DFT results

1. ordered AlTe0.5Se0.25S0.25 (P3m1): PBE+D3(BJ) theoretical density 3.705 g/cm^3, mean nearest-neighbor separation 2.517 Å, lattice constant a 3.860 Å, lattice parameter c 16.47 Å, average nearest-neighbor distance at the 4-coordinate Al site 2.540 Å
2. W2MoN3 (P-6m2), -3% uniaxial strain along [1-100]: DFT-PBE volume per atom 10 A^3/atom
3. LuBiGa2O6 (P-3m1): SevenNet-l3i5 (machine-learned potential) volume per atom 13 A^3/atom
4. Ga3PAs2 (I-4m2): GFN1-xTB (tight binding) volume per atom 23 A^3/atom
5. Al2PBi (R-3m): SevenNet-l3i5 (machine-learned potential) (remark: without LO-TO splitting) highest-frequency Γ mode without LO–TO splitting 277 cm⁻¹
6. D019 Fe3Ge: optB86b-vdW N(E) within ~0.2 eV of EF 0.704 states/eV per atom, spin polarization near the Fermi level -29.21 %, highest spin moment of any atom 2.079 Bohr magnetons [lab value: ordered moment = 2 μB (hexagonal kagome, Mn3Sn type, for Fe)]
7. Ca3AsSb (Pmm2): DFT-PBE largest As–ligand distance in the first coordination shell 3.033 Å
8. MoGaAs (I4mm), +0.8% (110) biaxial strain: DFT (LDA) volume per atom 15 A^3/atom